DFT results

compound  space group  system  method  remark  result  measured
B1 cesium fluoride  -  -  PBEsol  -  conduction-band effective mass 0.40 m0  -
marcasite-type OsAs2  -  (010)-plane biaxial strain: +1.5%  MACE-MPA-0 (machine-learned potential)  without LO-TO splitting  highest optical phonon frequency at Γ 289 cm-1  -
RbLiTa2O6  R32, rhombohedral  at a pressure of 10 GPa  PBE0@PBE  -  theoretical smallest valence-to-conduction band gap at the same k-point 5.032 eV  -
KLaTi2O6  Pmm2, orthorhombic  -  PBEsol  -  cell volume per atom 11.8 Å³/atom  -
spinel sodium molybdate  -  uniaxial [001] strain of +0.5%  r2SCAN  -  minimum optical phonon frequency ω_min at the Γ point (imaginary modes negative) 119.4 cm-1; ⟨ε∞⟩ 2.803; n∞ (orientational average) 1.674; birefringence Δn (ne − no) 0.003  unstrained Na2MoO4 (Fd-3m): refractive index 1.714 (powder, at 589 nm, grain immersion)
YPdAlO4  I4mm, tetragonal  -  PBE  -  cell volume per atom 12.8 Å³/atom  -
CrMoO6  P21/m  -0.75% biaxial strain in the (001) plane  AM05  -  hole conductivity effective mass (directional harmonic mean) 1.834 m0  -
Fe5PtNi4  P4/mmm, tetragonal  -  PBE  -  mean density of states in a window of roughly ±0.2 eV centred on EF 0.630 states/eV per atom; spin polarization P close to the Fermi level -49.67 %; largest single-site spin moment (m_max) 2.669 μB  -